Simulation summary

| Formula | Symmetry | Theory | Volume per atom [A^3/atom] | lab value |
|---|---|---|---|---|
| palladium dioxide (PdO<sub>2</sub>) | #62 | r2SCAN | 11.0 | - |
| Ni<sub>28</sub>Pt<sub>4</sub>Ge<sub>30</sub>BAs | #1 | r2SCAN | 13.6 | - |
| Co6GeSi | R-3m | r2SCAN | 11.0 | - |
| Zr2Mo3C5 | Cmcm | r2SCAN | 11.2 | - |
| wurtzite cadmium(II) oxide | - | r2SCAN | 16.2 | CdO (Fm-3m): volume = 12.94 Å³/atom (diffraction) |
| ZrWC2 | P63/mmc | r2SCAN | 11.4 | - |
| CoIrGa<sub>2</sub> | #225 | r2SCAN | 13.0 | - |
| PdSiS | #29 | r²SCAN+rVV10 | 16.3 | - |